DFT results

[DFT-PBEsol] Sr3GeSe4 in Pm-3m, #221: crystallographic density Dx = 4.824 g/cc, ⟨dNN⟩ = 3.038 Å, a-axis lattice constant = 6.075 Å, ⟨dNN⟩ (Sr site, 6-fold coordination) = 3.038 Å
[DFT-r2SCAN] vacancy-ordered double perovskite rubidium hexabromostannate(IV) in Fm-3m, #225: crystallographic density Dx = 4.109 g/cc, ⟨dNN⟩ = 2.884 Å, a-axis lattice constant = 10.75 Å, ⟨dNN⟩ (Rb site, 12-fold coordination) = 3.802 Å [experiment: a = 10.577 Å (single crystal, 101 K, single-crystal X-ray diffraction)]
[vdW-DF] intermetallic TaNb3Co8 in P3m1, #156, magnetic ordering: ferromagnetic (remark: doubtful): magnetic moment = 0.18 Bohr magnetons per atom
[SevenNet-l3i5 (machine-learned potential)] scandium orthophosphate (ScPO4) in I-4, #82 (remark: without LO-TO splitting): highest-frequency Γ mode without LO–TO splitting = 1050 cm^-1
[rSCAN] intermetallic FeCoPtNi in Pmmm, #47 (remark: doubtful: it includes the strain energy of another functional's geometry): formation enthalpy = -0.20 eV per atom
[DFT-PBEsol] vanadium niobium oxide VNbO4 in Cmmm, #65, +1.5% biaxial strain in (001), no Poisson relaxation: average DOS within approximately ±0.2 eV of the Fermi level = 0.542 states/eV per atom, degree of spin polarisation around EF = 81.38 %, largest local magnetic moment (spin contribution) = 1.505 Bohr magnetons, total energy per atom referenced to zero strain = 6.948 meV per atom, direction-averaged in-plane stress σip (positive for tension) = 7.186 GPa
[DFT-PBE] PtCoOSe in R3m, #160, ε_[11-20] = +3%, uniaxial (remark: doubtful): average DOS within approximately ±0.2 eV of the Fermi level = 0.455 states/eV per atom
[DFT-PBE] Fe4GeSi3 in R3, #146, (0001) in-plane biaxial strain of +3%: volume per atom = 11.9 Å³ per atom
[PBE+D3(BJ)] Al8Se7S in Cm, #8: crystallographic density Dx = 3.443 g/cc, ⟨dNN⟩ = 2.426 Å, a-axis lattice constant = 33.07 Å, unit-cell edge length b = 3.709 Å, c-axis lattice parameter = 6.420 Å, angle between the a and c axes of the conventional cell = 101.2 °
[SevenNet-l3i5 (machine-learned potential)] Hf2V2GeSi in P4mm, #99: formation enthalpy = -0.69 eV per atom
[PW91] orthorhombic tridymite (SiO2) in C2221, -2% biaxial strain in the (001) plane: theoretical direct band gap = 5.778 eV [experiment: unstrained SiO2 (P42/mnm): optical gap = 8.75 eV (single crystal, 290 K, optical absorption threshold)]
[SevenNet-0 (machine-learned potential)] lithium tin oxide LiSnO3 in P4mm, #99: volume per atom = 13.7 Å³ per atom
[DFT (LDA)] HfZr2N3 in P2/m: theoretical band gap Eg = 0.00 eV
[PET-OMAD-S (machine-learned potential)] tungsten molybdenum nitride W3Mo5N8 in P-6m2, #187: lowest Γ-point phonon frequency excluding acoustic modes (imaginary reported as negative) = 58.76 cm^-1
[DFT-PBEsol] tantalum(IV) sulfide (TaS2), two-dimensional (2D) nanosheet, under an in-plane biaxial strain of +0.75%: E_vac − EF = 5.07 eV
[RPBE] ZnO in P42/mnm, +2% uniaxial strain along [001], other dimensions held: lowest Γ-point phonon frequency excluding acoustic modes (imaginary reported as negative) = 76.14 cm^-1